First-principles data

B2 TiRu (space group Pm-3m), +3% biaxial strain in the (110) plane
functional: r²SCAN
remark: without LO-TO splitting
ω_max(Γ): 222 cm^-1

MgGeP2 (space group P3m1)
functional: r²SCAN
volume per atom: 22.5 A^3/atom

calcium aluminum silicide (Ca3Al2Si2) (space group Immm)
functional: r²SCAN
volume per atom: 24.5 A^3/atom
measured: volume 23.85 Å³/atom (diffraction)

intermetallic CoAgAl2 (space group Fm-3m)
functional: PBEsol
Debye temperature (elastic): 368.3 K

HfV2NbN4 (space group P-6m2)
functional: r²SCAN
N(E) within ~0.2 eV of E_F: 0.236 states/eV per atom
Hill-averaged shear modulus G_H: 185.6 GPa
polycrystalline Young's modulus (Hill): 464.3 GPa
elastic modulus C11: 573.6 GPa
elastic modulus C12: 172.3 GPa
elastic modulus C13: 156.7 GPa

tantalum niobium carbide (TaNb2C3) (space group P-3m1)
functional: PET-OMat-S (machine-learned potential)
volume per atom: 11.4 A^3/atom

intermetallic TaMo3 (space group Cmmm)
functional: PBE
volume per atom: 16.3 A^3/atom

ZnTe (space group F-43m), +0.8% biaxial strain in the (001) plane
functional: Stillinger-Weber (force field)
lowest zone-centre optic mode frequency (negative when imaginary): 277.1 cm^-1

alpha′-Ag3In
functional: revPBE
volume per atom: 19.5 A^3/atom
measured: volume 17.79 Å³/atom (diffraction)

face-centered cubic titanium
functional: EAM (force field)
volume per atom: 17.9 A^3/atom
measured: Ti (P63/mmc): volume 17.66 Å³/atom (diffraction)

NiB (space group Cmcm), -2.4% biaxial strain in the (100) plane
functional: revPBE
N(E) within ~0.2 eV of E_F: 0.296 states/eV per atom
⟨v_F⟩: 4.322 10⁵ m/s

sodium mercury oxide (Na2HgO2) (space group I4/mmm), -4.5% biaxial strain in the (001) plane, other dimensions held
functional: r²SCAN
effective mass of electrons: 0.57 m0

NiSi2 (space group Fm-3m), at 2 GPa
functional: PBEsol
electron-phonon resistivity at 300 K: 11.1 μΩ-cm
measured: NiSi2 (Fm-3m) at ambient pressure: resistivity 50 μΩ cm (295 K)

In3AlSb4 (space group P-4m2)
functional: PBEsol
elastic modulus C44: 28.56 GPa
Poisson's ratio (Hill): 0.289
empirically estimated Vickers hardness: 3.307 GPa
longitudinal wave velocity of the polycrystalline aggregate: 3.708 km/s
polycrystalline transverse sound velocity: 2.020 km/s
Debye temperature (elastic): 208.7 K

ordered Zr0.75Hf0.25N (space group Cmmm), on the lattice of Zr3TiN4
functional: PBEsol
mean nearest-neighbour distance: 2.226 Å
average of the 6 shortest interatomic distances from the Hf site: 2.214 Å

AlB2-type YB2 (space group P6/mmm), at 8 GPa
functional: PBEsol
volume per atom: 11.3 A^3/atom
measured: YB2 (P6/mmm) at ambient pressure: volume 11.98 Å³/atom (diffraction)

InAlPAs (space group Pmm2), -1.5% biaxial strain in the (001) plane, other dimensions held
functional: HSE06@PBE
calculated smallest direct gap: 1.995 eV

cubic BAs (space group F-43m), -1.5% uniaxial strain along [110]
functional: PET-MAD-S 1.6 (machine-learned potential)
mean κ_lat (T = 300 K): 1205 W/m·K
mean κ_lat of the monoisotopic crystal at T = 300 K: 1369 W/m·K
measured: unstrained BAs (zincblende, F-43m): thermal conductivity 1300 W/(m K) (single crystal, 298 K)

BAlP2 (space group R3m)
functional: rev-vdW-DF2
calculated smallest direct gap: 1.515 eV

hexagonal delafossite copper scandium oxide
functional: PBEsol
elastic modulus C33: 395.6 GPa
elastic modulus C44: 19.23 GPa
Poisson's ratio (Hill): 0.358
longitudinal wave velocity of the polycrystalline aggregate: 6.746 km/s
polycrystalline transverse sound velocity: 3.171 km/s
Debye temperature (elastic): 457.6 K

intermetallic TiAgAl2 (space group P4/mmm)
functional: revPBE
calculated E_g: 0.00 eV

cristobalite-type boron phosphate
functional: rVV10
volume per atom: 10.6 A^3/atom
measured: volume 10.38 Å³/atom (diffraction)

barium monosilicide (space group Cmcm)
functional: PBE
volume per atom: 31.8 A^3/atom
measured: volume 30.97 Å³/atom (diffraction)

AlB2-type zirconium diboride, -1% biaxial strain in the (10-10) plane
functional: PBEsol
c: 3.471 Å
ρ: 6.304 g/cm³
mean nearest-neighbour distance: 2.042 Å
minimum first-shell distance around B: 1.809 Å
longest center-to-vertex distance in the B coordination polyhedron: 1.830 Å
strain along the (10-10) plane normal: 0.336 %
measured: unstrained ZrB2 (P6/mmm): a = 3.17, c = 3.532 Å (polycrystal, X-ray diffraction), density 6.1 g/cm³ (theoretical density)